{"compound": "monoclinic AgTlSe2O8", "space_group": "C2/m, #12", "method": "DFT (PBEsol)", "G_H [GPa]": 15.02, "Hill Young's modulus E_H [GPa]": 39.59, "Poisson's ratio (Hill)": 0.318, "speed of sound (longitudinal, polycrystalline) [km s⁻¹]": 3.210, "polycrystalline transverse sound velocity [km s⁻¹]": 1.660, "Debye temperature Θ_D from the average sound velocity [K]": 223.4}
{"compound": "orthorhombic yttrium indium oxide", "space_group": "Pnma, #62", "system": "(001)-plane biaxial strain: +1.5%", "method": "DFT (PBEsol)", "lowest Γ-point phonon frequency excluding acoustic modes (imaginary reported as negative) [cm⁻¹]": 53.87}
{"compound": "LaTiCu2Ga", "space_group": "I-4m2", "system": "on the lattice of LaTiIr2Ga", "method": "r2SCAN meta-GGA", "phonon-induced electrical resistivity parallel to the basal plane at 300 K [uOhm cm]": 97.95, "c-axis ρ_e-ph at 300 K [uOhm cm]": 112.8, "electron-phonon interaction constant lambda": 0.596, "electron mean free path λ (300 K) [nm]": 2.469}
{"compound": "tetragonal BeZnSi2As4", "space_group": "I-4, #82", "method": "r2SCAN+SOC", "hole conductivity effective mass (directional harmonic mean) [mₑ]": 0.215}
{"compound": "half-Heusler yttrium platinum antimonide", "system": "uniaxial [111] strain of -0.75%", "method": "r2SCAN0", "theoretical E_g^dir [eV]": 1.544, "expt.": "unstrained YPtSb (F-43m): band gap = 0.16 eV (high-temperature resistivity)"}
{"compound": "tetragonal GaAl2BN4", "space_group": "I-4, #82", "system": "(001)-plane biaxial strain: -1%", "method": "HSE06 hybrid DFT", "theoretical E_g^dir [eV]": 4.387}
{"compound": "monoclinic MgZnO2", "space_group": "C2/c, #15", "method": "PBEsol+D3(BJ)", "remark": "doubtful: it includes the strain energy of another functional's geometry", "formation enthalpy [eV per atom]": -2.01}
{"compound": "tetragonal LiHg2BSe4", "space_group": "I-4, #82", "method": "PET-MAD-S 1.6 (machine-learned potential)", "remark": "without LO-TO splitting", "top zone-centre optical mode [cm⁻¹]": 546}
{"compound": "hexagonal Cr2CSn", "space_group": "P63/mmc, #194", "method": "SevenNet-0 (machine-learned potential)", "formation enthalpy [eV per atom]": -0.03}
{"compound": "orthorhombic InGa4P5", "space_group": "Imm2, #44", "method": "HSEsol", "average volume per atom [Å3/atom]": 20.9}
{"compound": "CaAl2S4", "space_group": "I422", "method": "PET-OMAD-S (machine-learned potential)", "average volume per atom [Å3/atom]": 21.2}
{"compound": "zinc blende cadmium selenide", "space_group": "F-43m, #216", "system": "uniaxial [111] strain of -0.8%", "method": "DFT (PBEsol)", "average volume per atom [Å3/atom]": 28.2, "expt.": "unstrained CdSe (P63mc): volume = 28.05 Å³/atom (diffraction)"}
{"compound": "trigonal LaAu2InO4", "space_group": "P-3m1, #164", "method": "rev-vdW-DF2", "formation enthalpy [eV per atom]": -1.63}
{"compound": "monoclinic Zn2Sn2S3Se", "space_group": "Cm, #8", "method": "B1WC", "theoretical band gap E_g [eV]": 1.61}
{"compound": "tetragonal Al3As2Sb", "space_group": "I-4m2, #119", "system": "(001)-plane biaxial strain: -4.5%", "method": "r2SCAN meta-GGA", "energy difference ΔE with respect to the unstrained lattice [meV/atom]": 37.34, "mean in-plane stress σ_∥ (positive = tensile) [GPa]": -5.612}
{"compound": "Zr3SeS5", "space_group": "R3", "method": "HSE06+D3(BJ)", "formation enthalpy [eV per atom]": -1.81}